Experimentally, ZnSiO3 (C2/c) has a volume of 11.05 Å³/atom (diffraction). r²SCAN predicts that ZnSiO3 (space group P-1) has an atomic volume of 12.4 A^3/atom. PBEsol predicts that Hg3STe2 (space group C2) has an effective mass of electrons of 0.33 m_e. As measured, MgF2 (P42/mnm) has an optical gap of 11.8 eV (single crystal, approximate one-photon absorption edge). HSE06 predicts that MgF2 (space group Pbcn) has a calculated E_gap of 9.71 eV. PBEsol+DMFT predicts that Mo2C (space group P-3m1) (constrained to the Ta2C lattice) has a highest long-lived on-site d-electron moment in the paramagnetic (PM) phase of 0.063 Bohr magnetons, a max. instantaneous d moment of 1.769 Bohr magnetons and a m*/m_band of 1.117. WC gives Ba2LaNbO6 (space group R-3) (-1.6% (0001) biaxial strain) a calculated E_gap of 3.23 eV. r²SCAN+SOC gives CaScSb (space group P4/nmm) an atomic volume of 27.2 A^3/atom. r²SCAN predicts that Be2Hg4TeSe5 (space group Cm) (-4.5% (001) biaxial strain) has an atomic volume of 24.1 A^3/atom. rVV10 gives HfZrSnTe6 (space group P312) an electronic density of states near the Fermi level (within about 0.2 eV) of 0.716 states/eV per atom, a GH of 12.74 GPa, a Young's modulus (Voigt–Reuss–Hill average) of 33.60 GPa, an elastic stiffness c11 of 56.50 GPa, an elastic stiffness c12 of 24.23 GPa and an elastic stiffness c13 of 20.05 GPa.